According to PBE+U, BaNiC2O6 (space group C2/m) has an energy of formation of -2.15 eV per atom.
According to PET-OMAD-S (machine-learned potential), chalcopyrite CuGaSe2 (space group I-42d) (+1.6% (001) biaxial strain) has a volume of 21.7 Å³ per atom. In the lab, unstrained CuGaSe2 (I-42d) shows a volume of 21.76 Å³/atom (293 K, diffraction).
At the GW (G0W0 from PBEsol) level, SrPbZr2O6 (space group Pmm2) ((010) biaxial strain, ε_∥ = +1.6%, ε_⊥ = 0) shows a calculated smallest direct gap of 4.458 eV.
At the DFT-PBE level, ScBiTi2O6 (space group R3) shows a density of 6.235 g/cm³, a mean distance to the nearest neighbour of 2.059 Å, a lattice constant a of 5.568 Å, a lattice constant c of 13.26 Å and a mean distance from the Ti site to its first shell of neighbours of 2.048 Å.
According to DFT-PBE, Fe2S3 (space group R-3c) ((0001) biaxial strain, ε_∥ = +1.6%, ε_⊥ = 0) (remark: doubtful) has a density of states within about 0.2 eV of the Fermi level of 0.385 states/eV per atom and an energy relative to the unstrained cell of 7.012 meV/atom.
According to DFT (LDA), Cs4WTeO6 (space group P3) has a calculated smallest direct gap of 2.172 eV.
According to PBE+D3(BJ), Hf2ZrSiSe8 (space group Amm2) (at 1 GPa) has a volume of 24.0 Å³ per atom.
According to revTPSS, Fe5B2Si (space group I4/mcm) (+1.5% uniaxial strain along [001]) has a net moment of 1.18 μB per atom. Experimentally, unstrained Fe5B2Si (tetragonal Cr5B3-type, I4/mcm) has a saturation moment per atom of 1.169 μB (powder, 10 K, M(H) magnetisation).